compound  space group  system  method  remark  net spin moment [μB/atom]  observed
WCo3  Pm-3n  ferromagnetic (111) sheets with alternating magnetization  v2-sregTM  -  0.0  -
MnPt3  P4/mmm  -  PBEsol+SOC  not the ground state  0.9  MnPt3 (Cu3Au type, Pm-3m): saturation moment per atom = 1.03 μB (77 K)
MgCo6GaC2  Fm-3m  uniaxial strain ε = -3% along [111]  BEEF-vdW  -  0.1  -
Sc4NiIn3  P4/mmm  ferromagnetic (110) sheets with alternating magnetization  r²SCAN  -  0.0  -
BaFeTeO6  P312  -  rSCAN  -  0.2  -
Ag2CoSnS4  I-4  -  r²SCAN+rVV10  -  0.0  -
FeNi8Ag2  C2/m  -  r²SCAN  -  0.7  -
BaSrZrMnO6  F-43m  UUD spin structure  v2-sregTM  -  0.1  -
Li2PbMnCl6  P-1  magnetic ordering: 120° spiral  CAM-B3LYP  -  0.0  -
UPTe  I4/mmm  -  r²SCAN  -  0.6  saturation moment per atom = 0.4567 μB (5 K, spontaneous moment from easy-axis magnetisation)
Ni5Au  P4/mmm  -  LDA  -  0.4  -
IrAg2Ni  I4/mmm  fixed IrCo2Ni cell  PBEsol  -  0.0  -